Simulation summary

At the MACE-MPA-0 (machine-learned potential) level, Li3Bi in P63/mmc shows a V/N of 21 Å3/atom.
Measurements on CsCl (Fm-3m) find a volume of 43.24 Å³/atom (diffraction). At the r2SCAN level, NaCl-type CsCl shows a V/N of 43 Å3/atom.
Experiment gives La3InN (Pm-3m) a volume of 26.96 Å³/atom (diffraction). According to r2SCAN, antiperovskite La$_3$InN has a V/N of 27 Å3/atom.
Measurements on InGaO3 (P63/mmc) find a volume of 11.42 Å³/atom (diffraction). According to PET-OMat-S (machine-learned potential), InGaO$_3$ in R$\bar{3}$ has a V/N of 12 Å3/atom.